Computed values

Task: estimate the r²SCAN+rVV10 result for Pd16S7 (space group I-43m) (no spin).
Answer: volume 15.6 Å³ per atom
As measured, Pd16S7 (I-43m) has a volume of 15.48 Å³/atom (diffraction).

Q: What does r²SCAN+rVV10 give for Mo₂S₅ (molybdenum(V) sulfide) (space group P1)?
A: The volume is 19.7 Å³ per atom.